First-principles data

When InZnVF$_{6}$ (P312, trigonal) (no spin) is calculated with HSE06, the theoretical band-gap energy is 1.97 eV.
We ran r2SCAN on KNaZn3O4 (Cm) (+1.5% biaxial strain in the (001) plane) and found that its theoretical band-gap energy is 1.71 eV.
We ran HSE06 on CaGe$_{2}$P$_{2}$ (R-3m, rhombohedral) (+1.6% biaxial strain in the (0001) plane, other dimensions held) and found that its theoretical band-gap energy is 0.00 eV.
When CeNiMg$_{3}$Al (Cmcm, orthorhombic) is calculated with r2SCAN, the theoretical band-gap energy is 0.00 eV.
We ran HSE06 on ScInS$_{2}$ (P6$_{3}$/mmc, hexagonal) (-1% biaxial strain in the (10-10) plane) and found that its theoretical band-gap energy is 0.87 eV.
When Ba$_{2}$SnTeS$_{6}$ (Pmn2$_{1}$, orthorhombic) is calculated with M05-2X, the theoretical band-gap energy is 3.43 eV.
When C$_{14}$N$_{2}$H$_{6}$SeS (P1, triclinic) is calculated with HSE06+D3(BJ), the theoretical band-gap energy is 2.17 eV.
We ran LDA on Sc2AlGaN4 (Pm) and found that its theoretical band-gap energy is 2.67 eV.
When Zr2FeIr2CoGa2 (P-4m2) is calculated with HSE06, the theoretical band-gap energy is 0.00 eV.
When In$_{2}$Al$_{4}$As$_{3}$P$_{3}$ (P3m1, trigonal) (+0.75% biaxial strain in the (0001) plane) is calculated with r2SCAN, the theoretical band-gap energy is 1.20 eV.
We ran PBEsol+DMFT on Nb$_{2}$NiBi (P2$_{1}$/m, monoclinic) and found that its theoretical band-gap energy is 0.00 eV.
When SiC$_{2}$N$_{4}$ (Pn-3m, cubic) (+2.4% biaxial strain in the (111) plane) is calculated with GW (G0W0 from HSE06), the theoretical band-gap energy is 6.98 eV.
When YRuIr (Imma) (-1.2% biaxial strain in the (001) plane) is calculated with r2SCAN, the theoretical band-gap energy is 0.00 eV.
When GaTaO$_{4}$ (gallium tantalate) (P2$_{1}$2$_{1}$2, orthorhombic) is calculated with r²SCAN+rVV10, the theoretical band-gap energy is 3.33 eV. Experimentally, GaTaO4 (P2/c) has a band gap of 4.61 eV (powder, diffuse reflectance).
We ran BEEF-vdW on TiPt$_{2}$Se$_{4}$Te$_{2}$ (Cm, monoclinic) and found that its theoretical band-gap energy is 0.00 eV.
We ran HSE06 on Pt5CuP (P4/mmm) (+1.5% biaxial strain in the (001) plane, other dimensions held) and found that its theoretical band-gap energy is 0.00 eV.
We ran PBEsol+D3(BJ) on GeTe$_{2}$ (germanium ditelluride) (P4$_{1}$2$_{1}$2, tetragonal) and found that its theoretical band-gap energy is 0.45 eV. When GeTe2 (amorphous) is measured, the optical gap is 0.85 eV (film, as-deposited by vacuum evaporation, Tauc plot).
We ran HSE06 on ordered LiBa$_{0.5}$Sr$_{0.25}$Ca$_{0.25}$P (C2/m, monoclinic) (+1.5% uniaxial strain along [100], other dimensions held) and found that its theoretical band-gap energy is 1.62 eV.
When Ni$_{3}$Pd (I4/mmm, tetragonal) is calculated with HSE06, the theoretical band-gap energy is 0.00 eV.
When ordered AgTa$_{0.5}$Nb$_{0.5}$O$_{3}$ (R3, rhombohedral) is calculated with HSE06, the theoretical band-gap energy is 3.58 eV.
We ran r2SCAN on Pt$_{2}$AgCu$_{3}$ (P4/mmm, tetragonal) and found that its theoretical band-gap energy is 0.00 eV.
We ran HSE06 on In$_{2}$Al$_{5}$P$_{4}$As$_{3}$ (R3m, rhombohedral) and found that its theoretical band-gap energy is 1.40 eV.
When Cu$_{2}$CdGeTe$_{4}$ (I-4, tetragonal) (-4.5% biaxial strain in the (001) plane) is calculated with r2SCAN, the theoretical band-gap energy is 0.00 eV.
When Ne (neon) (Fm-3m, cubic) is calculated with DD-r²SCANH, the theoretical band-gap energy is 22.73 eV. As measured, Ne (Fm-3m) has a band gap of 21.58 eV (at an unstated temperature, by optical transmission, on a film).
When Mg2Hg2Zn3S7 (Cm) is calculated with HSE06, the theoretical band-gap energy is 2.42 eV.
We ran r2SCAN on Zr4HfSiN2 (P-6m2) (+1.2% biaxial strain in the (0001) plane) and found that its theoretical band-gap energy is 0.00 eV.
When MgSc$_{2}$Ru (P4/mmm, tetragonal) is calculated with HSE06, the theoretical band-gap energy is 0.00 eV.
When ordered Hf$_{0.75}$Zr$_{0.25}$O$_{2}$ (P-4m2, tetragonal) (on the lattice of Hf3TiO8) is calculated with HSE06, the theoretical band-gap energy is 6.16 eV.
When Ba$_{2}$ZnSn (Imm2, orthorhombic) is calculated with HSE06, the theoretical band-gap energy is 0.00 eV.
When Ta$_{3}$VCo$_{2}$ (Fmm2, orthorhombic) is calculated with optPBE-vdW, the theoretical band-gap energy is 0.00 eV.
When GdCoPbSi$_{2}$ (Ama2, orthorhombic) is calculated with HISS, the theoretical band-gap energy is 0.00 eV.
When Li$_{2}$MgCl$_{4}$ (Cmmm, orthorhombic) (on the lattice of Li2MgBr4) is calculated with LDA, the theoretical band-gap energy is 5.32 eV.